Simulation summary

Task: estimate the TPSSh result for rhombohedral LaAlO3 in R-3c, no. 167.
Answer: calculated band gap 4.9 eV
When it is measured, the band gap is 5.6 eV (single crystal, optical measurement).

Task: estimate the DFT (PBEsol) result for TaNbPd3 in Cmcm, no. 63.
Answer: calculated band gap 0.0 eV

Q: What does r²SCAN+SOC give for Sr2Ru2NiIrAs4 in C222, no. 21?
A: The calculated band gap is 0.0 eV.

Task: estimate the DFT-LDA result for InAlGe2 in P4/mmm, no. 123 (on the lattice of InAlSn2).
Answer: calculated band gap 0.0 eV

Task: estimate the HSE06 hybrid DFT result for SnSc4Te7 in P-3m1.
Answer: calculated band gap 0.7 eV

Q: What does HSE06 hybrid DFT give for Ti4Ni4In2SbAs in I-4, no. 82?
A: The calculated band gap is 0.6 eV.

Task: estimate the r2SCAN meta-GGA result for bct Si in I4/mmm, no. 139.
Answer: calculated band gap 0.4 eV
In experiments on Si (Fd-3m), the band gap is 1.1 eV (bulk).

Task: estimate the r2SCAN meta-GGA result for Ruddlesden-Popper Sr3Fe2O6 (+4.5% shear strain between [001] and [110]) (remark: not the ground state).
Answer: calculated band gap 0.0 eV

Q: What does DD-RSH-CAM give for rock-salt CaO (-1.5% uniaxial strain along [110])?
A: The calculated band gap is 6.9 eV.
When unstrained CaO (Fm-3m) is measured, the band gap is 7.0 eV.

Q: What does DFT-LDA give for RhCu5 in Cmmm (+5.4% shear strain between [100] and [001])?
A: The calculated band gap is 0.0 eV.

Q: What does HSE06 hybrid DFT give for RhCu4 in I4/m, no. 87?
A: The calculated band gap is 0.0 eV.

Task: estimate the HSE06 hybrid DFT result for TaMoPd2 in Cmmm, no. 65.
Answer: calculated band gap 0.0 eV

Q: What does HISS give for CaPdCu4 in F-43m (on the lattice of CaPdAg4)?
A: The calculated band gap is 0.0 eV.

Task: estimate the SCAN result for fcc Cu.
Answer: calculated band gap 0.0 eV
When it is measured, the band gap is 0 eV (a metal, no gap).

Task: estimate the HISS+SOC result for Cs2SnCl2I2 in I4/mmm, no. 139.
Answer: calculated band gap 2.1 eV
Experimentally, it has a band gap of 2.62 eV.

Task: estimate the BLYP result for Ni2AuSn2 in P3m1, no. 156 (at 3 GPa).
Answer: calculated band gap 0.0 eV

Q: What does HSE06 hybrid DFT give for In2AlN3 in P-3m1, no. 164 (+2.4% biaxial strain in the (0001) plane, other dimensions held)?
A: The calculated band gap is 1.8 eV.

Q: What does HSE06+D3(BJ) give for InAlGa2TeSe3 in Cm, no. 8 (+0.8% biaxial strain in the (100) plane)?
A: The calculated band gap is 1.2 eV.

Q: What does HSE06 hybrid DFT give for GeBi2Te4 in R-3m, no. 166 (-3.6% uniaxial strain along [1-100], other dimensions held)?
A: The calculated band gap is 0.7 eV.
In the lab, unstrained GeBi2Te4 (trigonal, R-3m) shows a band gap of 0.19 eV.

Task: estimate the PBE0-1/3 result for GaAl2P2As in P3m1 (at 1.5 GPa).
Answer: calculated band gap 3.2 eV

Task: estimate the DFT (PBEsol) result for TaNbPd2 in P4/mmm, no. 123.
Answer: calculated band gap 0.0 eV

Task: estimate the GW (G0W0@r²SCAN) result for Hf2GeN4 in P-3m1.
Answer: calculated band gap 1.3 eV

Task: estimate the N12-SX result for GaAl3N4 in R3m, no. 160 (at 12 GPa).
Answer: calculated band gap 4.1 eV
Measurements on GaAl3N4 (alloy, P63mc) find a band gap of 5.2 eV (film, doped, 295 K, photoluminescence).

Q: What does HSE06 hybrid DFT give for RuTi3CN in Amm2, no. 38?
A: The calculated band gap is 0.0 eV.